DFT results

1. intermetallic Ti₄NiAg [P4/mmm], +2% equibiaxial strain in (110), other strain components zero: HSEsol theoretical Eg 0.00 eV
2. Ga₆Al₂Se₅S₃ [P3m1], external pressure of 2 GPa: r2SCAN+D3(BJ) theoretical Eg 1.15 eV
3. barium strontium cadmium telluride Ba₂SrCdTe₄ [Cmmm]: HSE06 theoretical Eg 1.31 eV
4. Ca₄As₂HBr [R3̄m]: SCAN theoretical Eg 1.73 eV
5. intermetallic Hf₃Fe [Cmcm]: SCAN+rVV10 theoretical Eg 0.00 eV
6. intermetallic Ti₃Ru₂Fe [P4/mmm], external pressure of 12 GPa: SCAN+rVV10 theoretical Eg 0.00 eV
7. BaSnV2O8 [P-3m1]: PBEsol theoretical Eg 3.23 eV
8. SrHfGe₂O₆ [F4̄3m]: PBEsol theoretical Eg 2.32 eV
9. In₂Al₄As₃P₃ [P3m1]: r2SCAN theoretical Eg 1.13 eV
10. Hf₄O₄TeS₃ [I4mm], ordered I4mm structure with 43% unlike-atom pairs: HSE06+D3 theoretical Eg 2.12 eV
11. molybdenum iron iridium germanide MoFeIrGe [R3m]: optB88-vdW theoretical Eg 0.00 eV
12. Ba₂Na₃Se₂Te₂ [I4/mmm]: PBEsol theoretical Eg 0.00 eV
13. lutetium copper cobalt phosphide LuCuCoP₂ [I4̄m2]: HSE06 theoretical Eg 0.00 eV
14. SrSbAsO₆ [P312], +3% shear deformation between [11̄00] and [0001]: LDA theoretical Eg 3.12 eV
15. body-centered cubic Ag, external pressure of 7.5 GPa: rSCAN theoretical Eg 0.00 eV [lab value: Ag (Fm-3m) at ambient pressure: band gap 0 eV (a metal, no gap)]
16. magnesium manganese oxide Mg₇MnO₈ [P4/mmm], +1% axial strain along [110] at fixed cross-section: HSE06 theoretical Eg 2.32 eV